DFT results

Crystal  Symmetry  System  Functional  Remark  Result  experimental value
SrGeNb2O8  C2/m, No. 12  -2% (001) biaxial strain  HSE06 hybrid DFT  -  computed band gap 5.60 eV  -
CaLaNiCu  Amm2  -1.5% uniaxial strain along [001]  PET-OMAD-S (machine-learned potential)  doubtful: it relaxed to a cell whose proportions differ from the given one's by over 8%; without LO-TO splitting  top optical phonon 204 cm-1  -
Sr6STeSe4  C2/m  on the lattice of Ba6STeSe4  HSEsol  -  computed smallest direct gap 2.894 eV  -
SrPdO3  P63mc, No. 186  -  GGA-PBEsol  -  bulk modulus 70 GPa  -
Cd4STe3  P3m1  -  HSE06 hybrid DFT  -  volume 32.8 Å³/atom  -
PbSnSe2  P4/mmm, No. 123  -  GGA-PBEsol  -  lowest optical phonon at the zone centre (negative if imaginary) -28.87 cm⁻¹  -
RuNiGe  P4/nmm, No. 129  -  r2SCAN meta-GGA  -  volume 13.1 Å³/atom  -
ZnPbF6  R-3, No. 148  +1% [1-100] uniaxial strain  WC  -  computed band gap 2.14 eV  -
B4NAs3  Pmm2, No. 25  -  HSE03  -  computed band gap 0.65 eV  -
SrW2O6  C2/m  -  HSE06 hybrid DFT  -  energy of formation -2.38 eV/atom  -
SrSiP2  I-42d, No. 122  -  HSE06 hybrid DFT  -  volume 22.9 Å³/atom  -
CH4  I-43m, No. 217  pressurized to 1 GPa  HSE06+BSE  -  binding energy of the lowest direct exciton 1.741 eV; energy of the lowest bright exciton 7.959 eV; refractive index at 589 nm with excitons 1.580  -
Ca4BiSe2I  I4/mmm, No. 139  -  MS-PBEl  -  volume 31.4 Å³/atom  -
β-cristobalite AlPO4  F-43m  -  GGA-PBEsol  -  lowest optical phonon at the zone centre (negative if imaginary) -88.74 cm⁻¹  -
Ni2SnSb  P-6m2, No. 187  -  PET-OMat-S (machine-learned potential)  -  elastic constant C44 69.44 GPa; Poisson's ratio (Hill average) 0.322; longitudinal speed of sound in a polycrystal 4.512 km/s; transverse speed of sound in a polycrystal 2.314 km/s; elastic Debye temperature 298.1 K  -
LiYCl4  C2/m, No. 12  +1% [010] uniaxial strain  PET-OMat-S+D3(BJ) (machine-learned potential)  -  volume 24.7 Å³/atom  -
In6NbSbTe4  C2/m, No. 12  -  WC  -  density of states within about 0.4 eV of the Fermi level 0.502 states/eV per atom  -
Sr3ZnO  Pm-3m  -  GGA-PBEsol  -  lowest optical phonon at the zone centre (negative if imaginary) 70.51 cm⁻¹  -
Ti6ZnTe2  P-62m, No. 189  -  GGA-PBEsol  -  volume 17.4 Å³/atom  -
Mg2LaAs2  P-3m1, No. 164  -  GGA-PBEsol  -  energy of formation -0.94 eV/atom  -
CaMg2Ag4  I4/mmm, No. 139  -  HSE06 hybrid DFT  doubtful  density of states within about 0.2 eV of the Fermi level 0.290 states/eV per atom  -
ZrSn2S4Se2  P3m1, No. 156  pressurized to 1 GPa  rVV10  -  volume 23.8 Å³/atom  -
pyrite-type SiO2  -  -  rVV10  -  volume 7.6 Å³/atom  SiO2 (P3221): volume 12.56 Å³/atom (diffraction)
CoPt2Fe2  I4mm, No. 107  -  GGA-PBEsol  without LO-TO splitting  top optical phonon 275 cm-1  -
K2SrPb2Se4  C2/m, No. 12  -  DFT-LDA  doubtful: it includes the strain energy of another functional's geometry  energy of formation -1.01 eV/atom  -
CdBeSSe  P-4m2  -  rev-vdW-DF2  -  mean electron mass 0.18 m_e  -
NiCoSi2  P21  -  MACE-MPA-0 (machine-learned potential)  -  volume 10.9 Å³/atom  -
Hf2Ge  I4/mcm, No. 140  +4.5% [100] uniaxial strain  HISS+SOC  doubtful  density of states within about 0.2 eV of the Fermi level 0.292 states/eV per atom  -
BaHfBi2  R-3m, No. 166  -2% (0001) biaxial strain  r2SCAN+SOC  -  volume 33.3 Å³/atom  -
ZrIrCoAl  F-43m, No. 216  -  GGA-PBEsol  -  elastic Debye temperature 369.1 K  -
V2AlC MAX phase  P63/mmc, No. 194  -0.5% (10-10) biaxial strain  r2SCAN+D3(BJ)-ATM  -  volume 11.6 Å³/atom  -
ordered Mg0.75Cd0.25Se  Cmmm, No. 65  -  TPSSh  -  computed smallest direct gap 1.714 eV  -